Calculated properties

compound & symmetry & system & functional & remark & result & measured \\
\hline
B1 hafnium carbide & - & - & DFT-PBE & - & lattice parameter a 4.658 Å; crystallographic density D_x 12.52 g/cc; avg. NN distance r_NN 2.329 Å & a = 4.64 Å, density 12.3 g/cm³ (fcc) \\
cesium zinc bromide (Cs3ZnBr5) & I4/mcm, #140 & -1.5% biaxial strain in the (001) plane & HSE06@PBE & - & theoretical band-gap energy 4.94 eV & - \\
NiAs-type chromium antimonide & - & at 10 GPa & DFT-PBEsol & - & average volume per atom 17.7 A^3/atom & CrSb (P63/mmc) at ambient pressure: volume 19.88 Å³/atom (diffraction) \\
SnSi3Ge4 & P3m1, #156 & - & DFT-PBEsol & - & formation energy per atom 0.08 eV/atom & - \\
GeC4Si3 & P3m1, #156 & - & DFT-PBEsol & - & theoretical band-gap energy 1.09 eV & - \\
PdIn intermetallic & Pm-3m, #221 & at 6 GPa & PET-OMAD-S (machine-learned potential) & - & average volume per atom 16.4 A^3/atom & - \\
Sr3FeGe2O8 & C2/c, #15 & - & DFT-r2SCAN & - & max. atomic spin moment m_s 3.630 Bohr magnetons & - \\
Ta2CO & P-6m2, #187 & - & DFT-PBE & - & formation energy per atom -1.12 eV/atom & - \\
indium gallium nitride (InGa2N3) & R3, #146 & -1.2% biaxial strain in the (0001) plane & SevenNet-0 (machine-learned potential) & - & total energy per atom referenced to zero strain 3.667 meV atom⁻¹; half-trace of the in-plane stress tensor (compression negative) -3.846 GPa & - \\
PbCaTi2O6 & I-42m & - & DFT-r2SCAN & - & average volume per atom 11.8 A^3/atom & - \\
LuScO3 (lutetium scandate) & Pnma, #62 & - & DFT-PBE & - & average volume per atom 12.3 A^3/atom & - \\
MnPd2 intermetallic & Pnma, #62 & - & DFT-r2SCAN & - & magnetic moment 0.00 μB per atom & - \\
GaInBN3 & P3m1, #156 & - & PET-MAD-S 1.6 (machine-learned potential) & - & formation energy per atom -0.18 eV/atom & - \\
TiTaNbN3 & Pmm2 & - & DFT-PBEsol & - & formation energy per atom -1.45 eV/atom & - \\
ruthenium cobalt silicide (RuCo3Si8) & C2/m, #12 & at 20 GPa & GFN1-xTB (tight binding) & - & average volume per atom 13.1 A^3/atom & - \\
Ge3Si7 & Imm2, #44 & at 2 GPa & DFT-PBEsol & - & maximum first-shell bond length around silicon 2.377 Å; volume change -2.181 % & - \\
scandium titanium nitride (Sc3TiN4) & Pm-3m, #221 & - & DFT-r2SCAN & - & VRH shear modulus G 184.8 GPa; E_VRH 438.0 GPa; elastic stiffness c11 473.0 GPa; elastic stiffness c12 111.4 GPa; elastic stiffness c44 187.5 GPa & - \\
silver zinc iron fluoride (AgZnFeF6) & P321, #150 & - & PBE+U & - & max. atomic spin moment m_s 4.420 Bohr magnetons & - \\
YTaO4 (yttrium tantalate) & Cmmm, #65 & - & WC & - & theoretical min. direct gap 2.633 eV & YTaO4 (C2/c): optical gap 5.0 eV (single crystal, absorption edge from Tauc plots of polarized transmittance) \\
Ta2MoHg & Fm-3m & at 8 GPa & DFT-r2SCAN & - & average volume per atom 17.1 A^3/atom & - \\
cubic GeTe & Fm-3m & - & B3PW91 & - & theoretical min. direct gap 1.060 eV & - \\
scandium aluminum nitride (Sc5AlN6) & P-6m2, #187 & - & r2SCAN+rVV10 & - & theoretical band-gap energy 1.14 eV & - \\
titanium ruthenium oxide (TiRuO4) & P-42_1m, #113 & +0.5% biaxial strain in the (100) plane & DFT-r2SCAN & - & average volume per atom 10.5 A^3/atom & - \\
GaAlN2 & Pm & - & DFT-PBE & - & lattice parameter a 5.483 Å; cell length b 3.166 Å; lattice parameter c 10.50 Å; crystallographic density D_x 4.613 g/cc; avg. NN distance r_NN 1.922 Å; angle β between the conventional lattice vectors a and c 100.0 ° & - \\
TiC & Fm-3m & on the lattice of HfC & DFT-PBEsol & - & bulk modulus B 100 GPa & unstrained TiC (NaCl structure, Fm-3m): bulk modulus 242 GPa (from elastic constants) \\
ZrTiS2Se2 & P-3m1, #164 & - & WC & - & near-Fermi-level density of states (DOS, window half-width ≈ 0.2 eV) 0.175 states/eV per atom & - \\
magnesium aluminate spinel & - & - & SCAN & - & average volume per atom 9.4 A^3/atom & volume 9.87 Å³/atom (diffraction) \\
titanium iridium oxide (TiIrO4) & Cmmm, #65 & +0.5% uniaxial strain along [001] & DFT-PBEsol & - & lattice parameter a 6.401 Å; cell length b 6.435 Å; lattice parameter c 3.075 Å; crystallographic density D_x 7.972 g/cc; avg. NN distance r_NN 1.970 Å; minimum first-shell coordination distance d_min of Ir 1.969 Å & - \\
Ga4Al3SbAs6 & R3m, #160 & at 1.5 GPa & CHGNet 0.3.0+D3(BJ) (machine-learned potential) & - & average volume per atom 22.7 A^3/atom & - \\
Cu6AlPb intermetallic & Pmm2, #25 & - & PET-OMAD-S (machine-learned potential) & - & average volume per atom 13.4 A^3/atom & - \\
Ta5MoC6 & C2/m & - & DFT-PBEsol & - & lattice parameter a 16.25 Å; cell length b 3.131 Å; lattice parameter c 5.419 Å; crystallographic density D_x 13.69 g/cc; avg. NN distance r_NN 2.205 Å; angle β between the conventional lattice vectors a and c 109.4 ° & - \\
PbTe (lead telluride) & Pm-3m, #221 & - & rSCAN & doubtful: it includes the strain energy of another functional's geometry & total energy with respect to the NaCl-type structure 280.6 meV atom⁻¹ & - \\